MgGa(CN2)2(OH) in P1, no. 1; r2SCANh, of the electrons alone, at long wavelengths; linear birefringence 0.387; RI 1.716
BaSnF6 (10-10) in R-3, no. 148; r2SCAN; surface energy per unit area 0.37 J m-2
HfTiO4 (10-1) in P21/c, no. 14; r2SCAN; surface energy per unit area 1.15 J m-2
Cu3In2AlO6 in C2/m, no. 12; DD-RSH-CAM with spin-orbit coupling; calculated bandgap energy 2.91 eV
MgZnTiGeN4 in I-4, no. 82; r2SCAN; volume 11.9 Å^3/atom
LiAg3Sc4S8 in R-3m; r2SCAN; volume 19.1 Å^3/atom
MgHf2N3 in P-3m1, no. 164, spin-orbit: if heavy; the Boltzmann equation for a metal (r2SCAN, scaled by Ziman's formula, with PBEsol's spin-orbit correction); Ziman resistivity ρe-ph at T = 77 K (r²SCAN plus SOC correction, if any) 8.53 micro-ohm cm
BaScHfSbSe6 in Pc, no. 7; HSEsol; calculated bandgap energy 1.70 eV
NaAlSbAs3 in Pnma, no. 62; r2SCAN+rVV10; net spin moment 0.00 μB/atom
SrCaO2 in P4/mmm; r2SCAN; shear modulus 68 GPa; elastic modulus (E) 168 GPa
full-Heusler Co2TiSn; r2SCAN; volume 13.9 Å^3/atom; vs experiment: volume 14.02 Å³/atom (diffraction)
U2Fe2C3 (001) in C2/m, no. 12; r2SCAN; surface energy per unit area 1.85 J m-2
Pd2Ga3Ge in P-4m2, no. 115; r2SCAN; shear modulus 18 GPa; elastic modulus (E) 52 GPa
TaVO5 in Pnma; r2SCAN+U; optical permittivity ε_opt 4.82
LiErPdSn in F-43m; a learned potential, quasi-harmonic to first order, on a structure that the potential relaxed and DFT didn't; thermal expansion coefficient along the c axis at 300 K from a machine-learned potential 13.2 ppm/K
rutile VO2, double counting: following, bands: r2scan, kelvin: 600, wavelength: 633; r2SCAN+DMFT at 600 K with no U on the anions, paramagnetic, from the conductivity under 0.5 eV; DMFT plasma energy from the partial conductivity sum rule with a cutoff of 0.5 eV 3.63 eV